Computed values

ordered Hf0.5Ti0.5Te2 (P2/m); r²SCAN+D3(BJ); unit-cell parameter a 6.643 Å; b-axis length 3.876 Å; c-axis lattice parameter 6.718 Å; volumetric mass density 7.072 g cm⁻³; mean NN distance 2.801 Å; mean interatomic distance between hafnium and its 6 nearest neighbouring atoms 2.854 Å; vs experiment: c = 6.578 Å (X-ray diffraction, on the paper's own axes)
Cr8Rh (I4/mmm), (101) surface, slab thickness = 10.8 Å; r²SCAN+rVV10; calculated E_gap 0.0 eV
AgCuIn2Se4 (I-42m), S_{Se}, substituted fraction x = 1/16; hybrid DFT (HSE06); calculated largest energy gap near the Fermi level 0.677 eV; calculated energy of the lowest unoccupied state relative to the highest occupied state 0.677 eV; vs experiment: AgCuIn2Se4 (alloy, I-42d): band gap 1.14 eV (film, optical absorption)
MgAgZn2 (I4/mmm), Ga_{Zn}, substituted fraction x = 1/16; SOGGA (remark: doubtful: it includes the strain energy of another functional's geometry); substitutional energy 0.0 eV
Nb3Co2RuSi3 (Amm2); MACE-MPA-0 (machine-learned potential); shear modulus (VRH average) 97.21 GPa; Hill Young's modulus E_H 252.9 GPa; highest Gamma-point phonon wavenumber of the calculated cell 400.4 cm⁻¹; mixing energy relative to NbRuSi and NbCoSi in the P-62m structure 1.165 meV/atom; Hill-averaged Poisson ratio 0.301; aggregate compressional wave velocity V_P 6.640 km/s
SrZnOTe (P6_3mc), (11-20) surface, slab thickness = 8.3 Å; HISS; ionization energy 5.6 eV
Fe5Sn (P-3m1), Sn_{Fe}^{0} (next to 8 Fe and 3 Sn), supercell of 36 atoms, under tin-rich conditions; DFT-LDA (remark: doubtful: it includes the strain energy of another functional's geometry); E_form 1.4 eV
Heusler MnRu2Ga (Fm-3m), (110) surface, slab thickness = 6.3 Å; DFT (r2SCAN) (remark: not the ground state); γ_surf 2.3 J m-2
SrCu2As2 (P4/nmm), (100) surface, slab thickness = 6.4 Å; hybrid DFT (HSE06); workfunction 4.2 eV
Co7Ga3 (C2/m), (010) surface, slab thickness = 8.1 Å; DFT (r2SCAN); density of states within about 0.2 eV of the Fermi energy 0.485 states/eV per atom; spin polarization around the Fermi energy -30.90 %; largest local spin magnetic moment μ_spin 2.170 Bohr magnetons
PdNi5 (P-3m1), (10-10) surface, slab thickness = 6.6 Å; vdW-DF2; workfunction 4.9 eV
InTaO4 (Cmmm), neutral Ta vacancy, 24-atom cell, from the pure elements; SevenNet-l3i5 (machine-learned potential); E_form 16.5 eV